AgAu3Al4O8 (R-3m) by BLYP+D3(BJ) → electron effective mass 0.57 electron masses
Li2AgTaSe2S2 (Fmm2) by r²SCAN+SOC → electron effective mass 0.55 electron masses
C18H16Cl2N4Pd (P-1), P = 1.5 GPa by EV93 (remark: doubtful) → electron effective mass 9.31 electron masses
CIN (R3m) by rVV10 → electron effective mass 0.92 electron masses
C18H10Cl2O2S2 (P-1), under uniaxial strain of -3.6% in the [100] direction by rVV10 (remark: doubtful) → electron effective mass 5.76 electron masses
In2SnS5 (P1) by TM → electron effective mass 0.30 electron masses
CdHg2S2Se (C2) by rev-vdW-DF2 → electron effective mass 0.66 electron masses
coesite (silicon dioxide) (C2/c), ε_biax = -1% in the (100) plane by PBEsol → electron effective mass 0.47 electron masses; vs experiment: SiO2 (amorphous): electron mass 0.5 m_e (film, tunnelling effective mass, thermally grown thin oxide, Fowler-Nordheim tunnelling)
COSe (R3m) by LDA → electron effective mass 1.12 electron masses
thiophosphoryl trifluoride (PSF3) (Pmn21), P = 8 GPa by r²SCAN+D3(BJ) → electron effective mass 0.72 electron masses
C15H15N3O2 (P-1), P = 4 GPa by vdW-DF-C09 → electron effective mass 1.81 electron masses
zinc telluride (ZnTe) (P6422), under biaxial strain of -3% in the (10-10) plane, other dimensions fixed by HSE06 → electron effective mass 0.10 electron masses; vs experiment: unstrained ZnTe (F-43m): electron mass 0.13 m_e
SbInF6 (R-3), -2.25% biaxial strain in the (0001) plane by PBEsol (remark: doubtful) → electron effective mass 0.68 electron masses
ordered Hg0.25Mg0.75S (R3m) by HSE06 → electron effective mass 0.23 electron masses
BaHfN2O8 (P-3) by r²SCAN (remark: doubtful) → electron effective mass 2.97 electron masses
ordered Sc0.5In2.5BN4 (P3m1) by LAK → electron effective mass 0.12 electron masses